First-principles data

ordered LiSrBr0.5Cl2.5 (P1) | r2SCAN | volume per atom 25.8 Å^3/atom
MgAu2F8 (C2/m), -4.5% (001) biaxial strain | SevenNet-l3i5+D3(BJ) (machine-learned potential) | volume per atom 13.3 Å^3/atom; vs measured: unstrained MgAu2F8 (P21/c): volume = 14.02 Å³/atom (diffraction)
V6Nb (R-3) | MACE-MPA-0 (machine-learned potential) | volume per atom 14.1 Å^3/atom
ordered Zn0.25Hg0.75Te (R3m) | PBEsol | volume per atom 32.8 Å^3/atom
MnZn3Se4 (P-42m) | PBEsol | volume per atom 22.7 Å^3/atom
cinnabar CdTe (P3121), +1.2% biaxial strain in the (10-10) plane | PET-MAD-S 1.6 (machine-learned potential) | volume per atom 31.7 Å^3/atom; vs measured: unstrained CdTe (F-43m): volume = 34.01 Å³/atom (diffraction)
CoNi2Ga3 (P4/mmm), external pressure of 8 GPa | SevenNet-0 (machine-learned potential) | volume per atom 11.7 Å^3/atom
La2AsTe (C2/m) | LDA | volume per atom 30.2 Å^3/atom